Computed values

With TPSS, we obtain for tetragonal NaCu₂InTiSe₄ [P-42m] (using the Cu₂AgInTiSe₄ cell parameters) a CBM effective mass of 0.83 mₑ. With DFT-HSE06, we obtain for tetragonal Nb₂Mn [I4/mmm] a lowest zone-centre optic mode frequency (negative when imaginary) of 187.9 cm⁻¹. In the lab, unstrained SeO2 (downeyite, P42/mbc) shows a density of 4.161 g/cm³ (X-ray). Calculations on orthorhombic selenium dioxide (SeO₂) [Pmc2₁] ((010)-plane biaxial strain: -2%) with HSE06+D3 yield a cell length a of 4.969 Å, a cell length b of 4.559 Å, a theoretical density of 4.255 g/cc, a mean distance to the closest neighbouring atom of 1.675 Å, a minimum distance from O to its nearest neighbors of 1.619 Å and a longest O bond length in the first coordination shell of 1.786 Å. Experiment gives unstrained CuBC4N4 (P-43m) a density of 1.849 g/cm³ (from X-ray cell). Calculations on cubic copper(I) tetracyanoborate (CuBC₄N₄) [P-43m] ((110)-plane biaxial strain: +2%) with DFT-HSE06 yield a theoretical density of 1.819 g/cc, a mean distance to the closest neighbouring atom of 1.280 Å, a minimum distance from C to its nearest neighbors of 1.152 Å, a longest C bond length in the first coordination shell of 1.153 Å and an out-of-plane strain normal to (110) of -2.791 %. With DFT-r2SCAN, we obtain for Zr2NbNi4Si4 [Imm2] a theoretical density of 6.810 g/cc, a mean distance to the closest neighbouring atom of 2.421 Å, a cell length a of 3.793 Å, a cell length b of 6.363 Å, a lattice parameter c of 12.57 Å and a mean distance d_avg of the 12 nearest atoms from the Nb site of 2.756 Å. Calculations on Ru3IrGa4 [R-3m] with DFT-PBEsol yield an E_form of -0.4 eV per atom. Calculations on hexagonal SrAg₂Al₃ [P6/mmm] with PBEsol+D3(BJ) yield an E_form of -0.3 eV per atom. With vdW-DF, we obtain for orthorhombic IrPt₃Cu₂Al₃ [Pmm2] a density of states within about 0.2 eV of the Fermi energy of 0.431 states/eV per atom. With GFN1-xTB (tight binding), we obtain for trigonal TiPt₂S₂Se₄ [P-3m1] ((0001)-plane biaxial strain: -1%) (remark: doubtful: it relaxed to a cell whose proportions differ from the given one's by over 8%) a density of states within about 0.2 eV of the Fermi energy of 1.205 states/eV per atom, a strain energy of 1.217 meV/atom and a half-trace of the in-plane stress tensor (compression negative) of -0.900 GPa. Calculations on triclinic C₁₈H₁₀O₄ [P-1] with DFT (LDA) (remark: doubtful: it includes the strain energy of another functional's geometry) yield an E_form of -0.2 eV per atom. Calculations on TaNbNi [P4/nmm] with DFT-r2SCAN yield an average volume per atom of 15 Å³/atom. With PET-OMat-S (machine-learned potential), we obtain for tetragonal HfZr₄Zn [P4/mmm] ((100)-plane biaxial strain: +0.75%) a strain energy of 1.107 meV/atom and a half-trace of the in-plane stress tensor (compression negative) of 1.084 GPa. Calculations on tetragonal RbMg₄PAs₂ [P4/mmm] with DFT-PBEsol yield an average volume per atom of 25 Å³/atom. With rev-vdW-DF2, we obtain for monoclinic C₂₆H₁₀F₄S₄ [P2₁/c] (P = 1 GPa) (remark: doubtful) a directionally averaged hole effective mass (harmonic mean) of 4.556 mₑ. With r2SCAN+rVV10, we obtain for monoclinic V₄Rh₄As₃P [Pm] (remark: doubtful: it includes the strain energy of another functional's geometry) an E_form of -0.6 eV per atom. Calculations on tetragonal Ti₂MoPt [P4/mmm] with MACE-MPA-0 (machine-learned potential) yield a shear modulus (VRH average) of 66.14 GPa, a modulus of elasticity (Hill average) of 176.4 GPa, a second-order elastic constant C11 of 285.8 GPa, a second-order elastic constant C12 of 135.4 GPa, a second-order elastic constant C13 of 112.2 GPa and a second-order elastic constant C33 of 296.3 GPa. Calculations on hexagonal CaGaAsO [P6₃mc] (+1.5% shear, axes [0001] and [1-100]) with DFT (LDA) yield a calculated electronic band gap of 1.4 eV. With DFT-PBEsol, we obtain for orthorhombic Cr₂HgN [Pmmn] a lowest zone-centre optic mode frequency (negative when imaginary) of 53.73 cm⁻¹. Experiment gives unstrained HgCoC4N4Se4 (I-4) a = 11.281 Å (X-ray diffraction). Calculations on tetragonal HgCoC₄N₄Se₄ [I-4] ((001)-plane biaxial strain: -0.8%) with DFT-HSE06 yield a cell length a of 11.24 Å, a lattice parameter c of 5.427 Å, a theoretical density of 3.288 g/cc, a mean distance to the closest neighbouring atom of 1.507 Å, a minimum distance from C to its nearest neighbors of 1.157 Å and a longest C bond length in the first coordination shell of 1.157 Å. Calculations on hexagonal CrSn₂ [P6₂22] ((0001)-plane biaxial strain: +0.75%) with optB88-vdW yield a density of states within about 0.2 eV of the Fermi energy of 0.723 states/eV per atom, a degree of spin polarisation around EF of 9.88 % and a max. atomic spin moment ms of 2.668 μ_B. Calculations on monoclinic K₂PbCd₂Te₄ [C2/m] (+2% uniaxial deformation along [100]) with B1WC yield a calculated electronic band gap of 1.8 eV. With DFT-r2SCAN, we obtain for cubic WPd₁₂ [Im-3] a density of states within about 0.4 eV of the Fermi energy of 1.073 states/eV per atom, a shear modulus (VRH average) of 52.90 GPa, a modulus of elasticity (Hill average) of 144.2 GPa, a second-order elastic constant C11 of 258.3 GPa, a second-order elastic constant C12 of 133.1 GPa and a second-order elastic constant C44 of 47.28 GPa. Calculations on orthorhombic Sn₃Pb₃C₄Ge₂ [Pmm2] (-3% strain along [100], no Poisson relaxation) with DFT-HSE06 yield a calculated electronic band gap of 0.0 eV. Calculations on Hf4GaO8 [F-43m] (-1.5% biaxial strain in the (001) plane, other dimensions held) with HSE03 yield a density of states within about 0.4 eV of the Fermi energy of 0.205 states/eV per atom, a strain energy of 5.483 meV/atom and a half-trace of the in-plane stress tensor (compression negative) of -3.966 GPa.